We ran PW91 on In<sub>5</sub>Sn (R32, rhombohedral) and found that its DOS near E<sub>F</sub> (about ±0.2 eV) is 0.476 states/eV per atom.
We ran MACE-MPA-0 (machine-learned potential) on BaZrAu<sub>4</sub>Al<sub>4</sub> (P4mm, tetragonal) and found that its B<sub>0</sub> is 79 GPa.
When wurtzite CdTe (P63mc) is calculated with PET-MAD-S 1.6+D3(BJ) (machine-learned potential), the V/N is 35 Å³ per atom. Experimentally, CdTe (F-43m) has a volume of 34.01 Å³/atom (diffraction).
When Al4Sb3Bi (P-4m2) is calculated with DFT (PBE), the heat of formation is -0.1 eV per atom.
We ran PET-OMAD-S (machine-learned potential) on Pt3Cd3Ga2 (Pmm2) and found that its V/N is 17 Å³ per atom.
We ran HSEsol on Ti<sub>3</sub>N<sub>2</sub>O<sub>3</sub> (Cm, monoclinic) and found that its calculated smallest direct gap is 2.861 eV.
When Ge2SSe (P4/nmm) is calculated with DFT (PBEsol), the V/N is 20 Å³ per atom.
We ran DFT (PBE) on GdBi<sub>2</sub>O<sub>4</sub>Br (P4/mmm, tetragonal) and found that its heat of formation is -2.0 eV per atom.
We ran PET-OMat-S (machine-learned potential) on In<sub>3</sub>GaAl<sub>2</sub>N<sub>6</sub> (P3m1, trigonal) (biaxial ε<sub>∥</sub> = +2.4%, (11-20) plane) and found that its V/N is 14 Å³ per atom.
When In3B3N5As (Cm) is calculated with DFT (PBE), the calculated E<sub>g</sub> is 0.0 eV.
When ordered ZnS<sub>0.5</sub>Se<sub>0.5</sub> (P-4m2, tetragonal) (+1.5% equibiaxial strain in (110), other strain components zero) is calculated with HSE06@PBE, the calculated E<sub>g</sub> is 2.3 eV.
We ran PET-OMAD-S (machine-learned potential) on a two-dimensional crystal of ordered Ge<sub>0.5</sub>Sn<sub>0.5</sub>SSe (in-plane ε<sub>xx</sub> = ε<sub>yy</sub> = +2.4%) (remark: without LO-TO splitting) and found that its highest phonon wavenumber at q = 0 (without LO–TO splitting) is 324 cm^-1.
When HfGeO<sub>4</sub> (I4<sub>1</sub>/a, tetragonal) (biaxial ε<sub>∥</sub> = +3%, (001) plane) is calculated with HSE06@PBE, the calculated smallest direct gap is 5.646 eV.
We ran DFT (r2SCAN) on Zn<sub>3</sub>S<sub>2</sub>Se (P3m1, trigonal) (biaxial ε<sub>∥</sub> = +1.5%, (0001) plane) and found that its (0001) out-of-plane strain is -0.889 %.
When CuO (F-43m, cubic) is calculated with DFT-LDA, the D<sub>calc</sub> is 6.193 g/cm³, the average nearest-neighbor distance is 1.906 Å, the unit-cell edge length a is 4.402 Å and the average nearest-neighbor distance at the 4-coordinate Cu site is 1.906 Å. When CuO (tenorite, C2/c) is measured, the density is 6.5 g/cm³ (mineral specific gravity).
We ran DFT (PBE) on inverse trirutile Cr<sub>2</sub>TeO<sub>6</sub> (biaxial ε<sub>∥</sub> = +0.75%, (001) plane) (remark: not the ground state) and found that its highest spin magnetic moment among all atomic sites is 2.764 Bohr magnetons and its mean biaxial stress (tension positive) is 2.542 GPa. In experiments on unstrained Cr2TeO6 (P42/mnm), the ordered moment is 2.45 μB (powder, for Cr, 4.2 K, neutron diffraction).
We ran DFT (PBE) on Nb<sub>2</sub>CN (P4/mmm, tetragonal) (+3% shear, axes [001] and [110]) and found that its average band velocity magnitude at E<sub>F</sub> is 7.568 10⁵ m/s, its strain energy is 4.194 meV per atom and its shear stress is 4.117 GPa.
We ran DFT (PBE) on ordered In<sub>0.25</sub>Ga<sub>0.5</sub>Al<sub>0.25</sub>As (R3m, rhombohedral) ([0001] axis strained by -3%, remaining dimensions unchanged) and found that its calculated smallest direct gap is 0.280 eV.
We ran DFT (PBEsol) on a two-dimensional crystal of MoS<sub>2</sub> and found that its calculated E<sub>g</sub> is 1.8 eV.
When ZrWO<sub>5</sub> (Pmn2<sub>1</sub>, orthorhombic) (biaxial ε<sub>∥</sub> = +1.2%, (010) plane) is calculated with DFT (PBEsol), the V/N is 15 Å³ per atom.
When MgAg<sub>2</sub>SiO<sub>4</sub> (I-4, tetragonal) is calculated with DFT (PBEsol), the m<sub>e</sub>* is 0.35 m0.
We ran PBE+U on Ba<sub>2</sub>ZrVO<sub>6</sub> (I4/mmm, tetragonal) and found that its heat of formation is -3.3 eV per atom.
We ran PBE+D3(BJ) on HfPtS<sub>4</sub> (P2/m, monoclinic) and found that its unit-cell edge length a is 5.635 Å, its b lattice parameter is 3.588 Å, its c-axis length is 5.863 Å, its D<sub>calc</sub> is 7.035 g/cm³, its average nearest-neighbor distance is 2.441 Å and its conventional unit-cell parameter β is 92.28 degrees.
We ran LAK on In<sub>4</sub>Ga<sub>2</sub>P<sub>3</sub>Sb<sub>3</sub> (Cm, monoclinic) (biaxial ε<sub>∥</sub> = +1.6%, (001) plane) and found that its V/N is 30 Å³ per atom.
We ran MACE-MPA-0 (machine-learned potential) on wurtzite MgO (P63mc) (on the lattice of ZnO) and found that its C44 is 50.48 GPa, its Hill-averaged Poisson ratio is 0.290, its polycrystalline longitudinal elastic wave velocity v<sub>l</sub> is 8.126 km/s, its polycrystalline transverse sound velocity is 4.417 km/s and its Θ<sub>D</sub> (elastic) is 633.5 K. Experiment gives unstrained MgO (Fm-3m) a longitudinal speed of sound of 9.71 km/s (298 K), a transverse speed of sound of 6.05 km/s (Voigt-Reuss-Hill average of measured elastic constants) and a Debye temperature of 945 K (300 K, from elastic constants). Experiment gives unstrained MgO (rock salt, Fm-3m) a Poisson's ratio of 0.18 (293 K).
When C54 RuAl<sub>2</sub> (ε_[100] = -1%, uniaxial) is calculated with DFT (PBEsol), the minimum optical phonon frequency ω<sub>min</sub> at the Γ point (imaginary modes negative) is 137.2 cm^-1.
When NbRu<sub>3</sub>O<sub>8</sub> (Cmmm, orthorhombic) (ε_[100] = -1.5%, uniaxial) is calculated with DFT (PBE), the calculated E<sub>g</sub> is 0.0 eV.
We ran LAK on body-centered cubic W and found that its DOS near E<sub>F</sub> (about ±0.2 eV) is 0.345 states/eV per atom, its average band velocity magnitude at E<sub>F</sub> is 8.519 10⁵ m/s, its G<sub>VRH</sub> is 153.0 GPa, its Young's modulus (Voigt–Reuss–Hill average) is 393.6 GPa, its C11 is 540.3 GPa and its C12 is 190.4 GPa. Experimentally, W (Im-3m) has a shear modulus of 160 GPa (isotropic-solid value), a Young's modulus of 411 GPa (bcc), a C11 of 523.5 GPa (295 K, ultrasonic interferometry) and a C12 of 204.37 GPa (cubic, single crystal, 297 K).
When TiPtSi (Pnma) is calculated with DFT (PBEsol) (remark: without LO-TO splitting), the highest phonon wavenumber at q = 0 (without LO–TO splitting) is 451 cm^-1.
When a sheet of InS (+1.5% uniaxial strain in its plane, at right angles to a shortest lattice vector, other dimensions held) is calculated with DFT (PBEsol) (remark: doubtful), the harmonic mean of the directional hole effective masses is 3.189 m0.
We ran PBE+D3(BJ) on SbTaBr<sub>8</sub> (P2/m, monoclinic) and found that its unit-cell edge length a is 6.160 Å, its b lattice parameter is 7.598 Å, its c-axis length is 6.719 Å, its D<sub>calc</sub> is 4.982 g/cm³, its average nearest-neighbor distance is 2.563 Å and its conventional unit-cell parameter β is 93.32 degrees.
When a two-dimensional crystal of ordered Cd<sub>0.5</sub>Zn<sub>0.5</sub>Cl<sub>2</sub> is calculated with DFT (PBE), the unit-cell edge length a is 3.742 Å, the b lattice parameter is 6.524 Å, the average nearest-neighbor distance is 2.529 Å and the vertical height h between the lowest and highest atoms is 2.853 Å.